When Cs₂ScAlTe₄ in C2, no. 5 is calculated with r2SCAN (remark: without LO-TO splitting), the highest optical phonon frequency at Γ is 339 cm⁻¹.

We ran r2SCAN on Al₃P₂As in P3m1, no. 156 (remark: without LO-TO splitting) and found that its highest optical phonon frequency at Γ is 444 cm⁻¹.

When LaIrSb in P6₃/mmc, no. 194 is calculated with PBEsol (remark: without LO-TO splitting), the highest optical phonon frequency at Γ is 202 cm⁻¹.

When brownmillerite Sr₂In₂O₅ (-2.4% biaxial strain in the (100) plane) is calculated with r2SCAN (remark: without LO-TO splitting), the highest optical phonon frequency at Γ is 756 cm⁻¹.

When CrB-type YSi is calculated with CHGNet 0.3.0 (machine-learned potential) (remark: without LO-TO splitting), the highest optical phonon frequency at Γ is 238 cm⁻¹.

Experimentally, Sb2Te2Se (rhombohedral tetradymite-type, R-3m) has a highest zone-centre phonon of 168 cm⁻¹ (300 K, polarised micro-Raman). When Sb2Te2Se in Immm is calculated with MACE-MPA-0 (machine-learned potential) (remark: without LO-TO splitting), the highest optical phonon frequency at Γ is 147 cm⁻¹.

We ran HSE06 on VMnGa in I4mm, no. 107 (+1.5% uniaxial strain along [001]) (remark: without LO-TO splitting) and found that its highest optical phonon frequency at Γ is 396 cm⁻¹.

When Sr₅MgO₆ in C2/m, no. 12 (+3% biaxial strain in the (100) plane) is calculated with r2SCAN (remark: without LO-TO splitting), the highest optical phonon frequency at Γ is 445 cm⁻¹.

We ran r2SCAN on Nb₂AsP in Pc, no. 7 (+3.6% shear strain between [100] and [010]) (remark: without LO-TO splitting) and found that its highest optical phonon frequency at Γ is 366 cm⁻¹.

When K₄HClBr₂ in P2/m, no. 10 is calculated with r2SCAN (remark: without LO-TO splitting), the highest optical phonon frequency at Γ is 485 cm⁻¹.

Experiment gives ZnS (F-43m) a highest zone-centre phonon of 277.5 cm⁻¹ (16 K, Raman scattering). When ZnS in Pmmn is calculated with r2SCAN (remark: without LO-TO splitting), the highest optical phonon frequency at Γ is 374 cm⁻¹.

We ran HSE06 on PbSi2Ge3 in P3m1 (remark: without LO-TO splitting) and found that its highest optical phonon frequency at Γ is 394 cm⁻¹.

We ran HSE06 on Mg2ScPd2 in C2/m (+1.6% uniaxial strain along [001], other dimensions held) (remark: without LO-TO splitting) and found that its highest optical phonon frequency at Γ is 264 cm⁻¹.

We ran Stillinger-Weber (force field) on Zn₄SSe₂Te in Pmm2, no. 25 (+1.2% shear strain between [100] and [010]) (remark: without LO-TO splitting) and found that its highest optical phonon frequency at Γ is 428 cm⁻¹.

When Ti₂PtPdGa₂ in P-6m2, no. 187 (at 4 GPa) is calculated with PET-MAD-S 1.6 (machine-learned potential) (remark: without LO-TO splitting), the highest optical phonon frequency at Γ is 307 cm⁻¹.

We ran optPBE-vdW on MgCd3SeTe3 in Pmm2 (remark: without LO-TO splitting) and found that its highest optical phonon frequency at Γ is 257 cm⁻¹.

When LiTiRhSn in F-43m, no. 216 is calculated with LDA (remark: without LO-TO splitting), the highest optical phonon frequency at Γ is 418 cm⁻¹.

When L12-ordered Pt₃Ni (+2.25% shear strain between [110] and [001]) is calculated with MEAM (force field) (remark: without LO-TO splitting), the highest optical phonon frequency at Γ is 213 cm⁻¹.

We ran SevenNet-0 (machine-learned potential) on LiCu₂SbS₄ in I-42m, no. 121 (remark: without LO-TO splitting) and found that its highest optical phonon frequency at Γ is 331 cm⁻¹.

We ran PBEsol on TaW₂Mo₃ in P4/mmm, no. 123 (remark: without LO-TO splitting) and found that its highest optical phonon frequency at Γ is 262 cm⁻¹.

We ran r2SCAN on V2MoFe in Fm-3m (remark: without LO-TO splitting) and found that its highest optical phonon frequency at Γ is 274 cm⁻¹.

We ran r2SCAN on Ru₅Ni in P-6m2, no. 187 (remark: without LO-TO splitting) and found that its highest optical phonon frequency at Γ is 267 cm⁻¹.

We ran HSE06 on C40 TaGe₂ (+2.25% shear strain between [0001] and [1-100]) (remark: without LO-TO splitting) and found that its highest optical phonon frequency at Γ is 256 cm⁻¹.

We ran HSE06 on Zr2Al in I4/mcm (+3% uniaxial strain along [100]) (remark: without LO-TO splitting) and found that its highest optical phonon frequency at Γ is 378 cm⁻¹.